Computed values

crystal & space group & system & measured & theory & remark & calculated electronic band gap [eV] \\
\hline
TaAlK$_4$Cl$_{12}$ & R$\bar{3}$m, No. 166 & +1.6% (10$\bar{1}$0) biaxial strain & - & HSE06@PBE & - & 2.9 \\
Al2GaP2As & P3m1 & - & - & PBE0 & - & 2.8 \\
F$_{2}$O$_{2}$SmY & R3m & - & - & DFT (PBEsol) & - & 0.0 \\
SnGeO4 & Cmmm & +3% uniaxial strain along [001], other dimensions held & - & GW (G0W0@PBE) & - & 1.9 \\
PtCoB2 & I-4m2 & +1% biaxial strain in the (001) plane & - & r2SCAN meta-GGA & - & 0.0 \\
Mo$_{4}$SSe$_{7}$ & P3m1 & - & - & revTPSS & - & 0.6 \\
Cd$_{2}$SeTe & P3m1 & - & - & HSE06 hybrid DFT & - & 0.7 \\
Cl$_{6}$CsRbSn & F$\bar{4}$3m & - & - & DFT (PBEsol) & - & 2.5 \\
O$_{5}$TaV & Pm & - & - & SCAN & - & 1.0 \\
Hf$_{2}$MoN$_{4}$Ti & P4mm & pressurized to 9 GPa & - & LAK & - & 0.0 \\
wurtzite gallium phosphide & - & (11$\bar{2}$0) biaxial strain, ε = +4.5% & GaP (P63mc): band gap 2.19 eV (nanostructure, film, 10 K, photoluminescence excitation) & PBE+D3(BJ) & - & 0.7 \\
Al$_{4}$AsP$_{2}$Sb & P$\bar{4}$2m & -2.4% uniaxial deformation along [110] & - & GW (G0W0@PBE) & - & 0.9 \\
Hf2ZrTiO8 & P-42m & -4.5% biaxial strain in the (001) plane, other dimensions held & - & DFT (PBE) & - & 3.4 \\
LaLuO$_{8}$Ta$_{2}$ & C2 & - & - & HSE06@PBE & - & 5.9 \\
HgPb$_{2}$S$_{3}$ & P$\bar{3}$m1 & - & - & HSE06 hybrid DFT & - & 0.6 \\
ZrCrN2 & P4/mmm & - & - & HSE06 hybrid DFT & - & 0.0 \\
iron(II) selenide (FeSe) & - & nanosheet & - & SCAN & doubtful & 0.0 \\
Hg$_{2}$O$_{5}$PbSn & P3m1 & - & - & PBE+D3 & - & 0.0 \\
lanthanum hafnate pyrochlore & - & - & La2Hf2O7 (Fd-3m): band gap 5.6 eV (film, photoconductivity) & HSE06 hybrid DFT & - & 6.0 \\
LiAlO2 & P41212 & -0.8% biaxial strain in the (001) plane & - & PBE0@PBE & - & 7.3 \\
Fe$_{3}$Ni$_{2}$ & C2/m & (100) biaxial strain, ε = +2.4% & - & DFT (PBEsol) & - & 0.0 \\
rock-salt KCl & Fm-3m & - & band gap 8.4 eV (direct) & PBE0@PBE & - & 7.3 \\
Mg$_{3}$SSe$_{2}$ & Imm2 & - & - & PBE0@PBE & - & 4.4 \\
KNaAl2Te4 & I422 & +3% uniaxial strain along [001] & - & DFT (PBEsol) & - & 1.4 \\